Simulation summary

[PET-MAD-S 1.6 (machine-learned potential)] KAgZn2F6 in P4/mmm: V/N = 12.9 A^3/atom
[MS2] ordered Ga0.25Al0.75P0.25Sb0.75 in #160: DOS near E_F (about ±0.2 eV) = 0.029 states/eV per atom
[rev-vdW-DF2] W2HfS2Se2Te2 in P3m1: E_f = -0.60 eV/atom
[DFT (PBEsol)] ZrTiFe7 in Cm: density ρ = 7.812 g cm⁻³, mean nearest-neighbour distance = 2.396 Å, cell length a = 4.586 Å, lattice constant b = 8.304 Å, c-axis length = 6.325 Å, conventional unit-cell parameter β = 110.7 deg
[GFN1-xTB (tight binding)] Pd8Cd in #139: V/N = 16.0 A^3/atom
[DFT (PBEsol)] Ti2V4Pd3 in #42, +3% shear, axes [010] and [001]: DOS near E_F (about ±0.2 eV) = 1.325 states/eV per atom, strain energy = 3.437 meV atom⁻¹, τ = 2.535 GPa
[DFT (r2SCAN)] ordered In0.4Al0.6As0.8Sb0.2 in #44: E_f = -0.45 eV/atom
[r2SCAN+rVV10] RuVCoGa in #216: DOS near E_F (about ±0.2 eV) = 0.585 states/eV per atom, mean Fermi velocity ⟨v_F⟩ = 2.431 10⁵ m/s, spin polarization P close to the Fermi level = 92.16 %, largest local spin magnetic moment μ_spin = 1.131 μB
[r2SCAN+rVV10] CoCuP in #216, constrained to the CoCuAs lattice: DOS near E_F (about ±0.2 eV) = 0.431 states/eV per atom, mean Fermi velocity ⟨v_F⟩ = 6.131 10⁵ m/s, spin polarization P close to the Fermi level = 5.55 %, largest local spin magnetic moment μ_spin = 1.475 μB
[DFT (PBEsol)] MnTe in P63/mmc, -1% biaxial strain in the (0001) plane: magnetization M = 0.00 Bohr magnetons per atom
[HSE06+D3(BJ)] ZnB2C8N8 in #164: computed E_gap = 7.24 eV
[HSE06+BSE] CH4N2Se in #26, P = 3 GPa: binding energy of the lowest Q = 0 exciton = 0.653 eV, refractive index n at 589 nm with electron-hole interaction = 2.171
[r2SCAN+D3(BJ)-ATM] Sc4CSeS2 in #69: V/N = 17.0 A^3/atom
[PET-MAD-S 1.6+D3(BJ) (machine-learned potential)] SnZnTe2 in P3m1: E_f = -0.30 eV/atom
[DFT (PBEsol)] Hg3ZnS2Se2 in Cmm2, -3% uniaxial strain along [100], other dimensions held: computed E_gap = 0.00 eV
[DFT (r2SCAN)] MoTi3NiSi7 in #25: DOS near E_F (about ±0.4 eV) = 0.518 states/eV per atom
[PET-MAD-S 1.6 (machine-learned potential)] Ge2MgSSe2 in #164: single-crystal elastic constant C44 = 48.11 GPa, isotropic Poisson ratio (VRH) = 0.247, polycrystalline longitudinal sound velocity = 4.938 km s⁻¹, polycrystalline shear wave velocity = 2.864 km s⁻¹, Debye temperature from elastic wave velocities = 341.8 K
[PET-OMAD-S (machine-learned potential)] pyrochlore La2Sn2O7, uniaxially strained by -1.5% along [110]: strain energy = 1.944 meV atom⁻¹, σ_uniaxial (tensile > 0) = -2.940 GPa
[DFT (PBEsol)] LaHgPb in #186 (remark: without LO-TO splitting): maximum zone-center phonon frequency (no LO-TO splitting) = 131 cm⁻¹
[r2SCAN+D3(BJ)] ZrMoS4 in C2/m: ⟨d⟩ from the Mo site to its 6 NNs = 2.446 Å
[DFT (PBEsol)] LaRhNiSnSb in P4/nmm, -1% biaxial strain in the (100) plane: V/N = 19.9 A^3/atom
[DFT (PBEsol)] InBr in #63: longest Br–neighbour distance in the first coordination sphere = 3.210 Å
[DFT (PBEsol)] Y4Ni3Pt in #123: DOS near E_F (about ±0.2 eV) = 0.646 states/eV per atom
[DFT (r2SCAN)] n = 2 Ruddlesden–Popper Sr3Ti2O7: hole effective mass (harmonic mean over directions) = 1.402 m₀
[SevenNet-0 (machine-learned potential)] HfVIr6 in Fm-3m: lowest zone-centre optic mode frequency (negative when imaginary) = 41.19 cm⁻¹
[DFT (PBEsol)] Hf3CrN4 in R-3m: V/N = 10.6 A^3/atom
[DFT (PBEsol)] Sc4CuAuAg6 in I4mm: DOS near E_F (about ±0.4 eV) = 0.379 states/eV per atom
[WC] Mo3Te4 in #148: computed E_gap = 0.00 eV; vs experimental value: band gap = 0 eV (hR15, a metal, no gap)
[DFT (PBEsol)] LaZrNO2 in #74: computed E_g^dir = 1.851 eV; vs experimental value: LaZrNO2 (Pnma): band gap = 2.8 eV
[DFT (PBEsol)] LiNbIrTl in #216: hole effective mass (harmonic mean over directions) = 0.266 m₀, polycrystalline shear modulus in the Voigt-Reuss-Hill approximation = 59.40 GPa, Hill-averaged Young's modulus = 159.3 GPa, single-crystal elastic constant C11 = 213.9 GPa, single-crystal elastic constant C12 = 143.3 GPa
[DFT (PBEsol)] LaPd2SbAs in #129: V/N = 20.7 A^3/atom
[r2SCAN+SOC] Cu3W13 in #38: computed E_gap = 0.00 eV